DFT results

DFT-HSE06 predicts that orthorhombic Al2As2N3P (Pmm2) has a theoretical electronic band gap of 0.0 eV.
DFT-r2SCAN gives orthorhombic Br4Cu2KLi (I222) (-1% [010] uniaxial strain) (remark: without LO-TO splitting) a highest optical phonon frequency at Γ of 303 1/cm.
PBEsol+D3(BJ) predicts that tetragonal AgAuGeMgS4 (I-4) has an E_f of -0.5 eV per atom.
TPSS predicts that CdHgZn4Te6 (P3m1) (remark: doubtful: it includes the strain energy of another functional's geometry) has an E_f of -0.3 eV per atom.
DFT-r2SCAN gives trigonal BaBiO6P (P312) (remark: doubtful) a directionally averaged hole effective mass (harmonic mean) of 5.011 m₀.
DFT-r2SCAN gives tetragonal magnesium indium selenide (I-42m) a mean atomic volume of 29 Å³/atom.
DFT-r2SCAN gives trigonal AlBa2In3O8 (P3) an E_f of -2.3 eV per atom.
DFT-PBEsol gives rhombohedral F6MnPt (R-3) a mean atomic volume of 14 Å³/atom. When it is measured, the volume is 13.30 Å³/atom (diffraction).
DFT-PBEsol predicts that Zr3AlC (Pm-3m) has a lowest q = 0 optical phonon frequency ν_opt (minus sign if imaginary) of 178.0 1/cm.
DFT-PBEsol predicts that tetragonal MnNa2S4Sn (I-4) (+2% (001) biaxial strain) (remark: doubtful: it relaxed to a cell whose proportions differ from the given one's by over 8%) has a total magnetic moment per atom of 0.0 Bohr magnetons per atom.
DFT-HSE06 gives MgAl3 (Pm-3m) (on the lattice of MgGa3) a N(E) within ~0.2 eV of EF of 0.282 states/eV per atom.
PET-OMat-S (machine-learned potential) gives orthorhombic BaScZn4 (Pmmm) a mean atomic volume of 22 Å³/atom.